Simulation summary

crystal & space group & case & method & remark & result & expt. \\
\hline
TaCo2B2 & I4/mmm & -2.25% biaxial strain in the (110) plane, other dimensions held & HSE03 & - & calculated band gap 0.00 eV & - \\
orthorhombic GaAlNAs & Pmn2$_{1}$ & - & optB88-vdW & - & density of states within about 0.4 eV of the Fermi level 0.058 states/eV per atom & - \\
tetragonal titanium ditelluride (TiTe$_{2}$) & I4/mmm & - & SCAN+rVV10 & - & volume 25.1 Å³ per atom & TiTe2 (P-3m1): volume = 26.76 Å³/atom (diffraction) \\
In & P63/mmc & started as P63/mmc & DFT (PBEsol) & - & volume 25.6 Å³ per atom & In (I4/mmm): volume = 26.14 Å³/atom (diffraction) \\
tetragonal BeMg$_{3}$Se$_{4}$ & I-42m & - & vdW-DF3-opt2 & - & mean electron mass 0.19 electron masses & - \\
rhombohedral Na$_{2}$RbRhCl$_{6}$ & R3 & - & DFT (PBEsol) & doubtful & hole mass (harmonic mean over directions) 4.132 m_e & - \\
Mg2Sc2Ir4B & I4/mmm & - & DFT (PBEsol) & - & energy of formation -0.64 eV per atom & - \\
orthorhombic BeHg$_{3}$S$_{2}$Se$_{2}$ & Fmm2 & +2% isotropic strain within the (001) plane & DFT (PBEsol) & without LO-TO splitting & top optical phonon 518 cm⁻¹ & - \\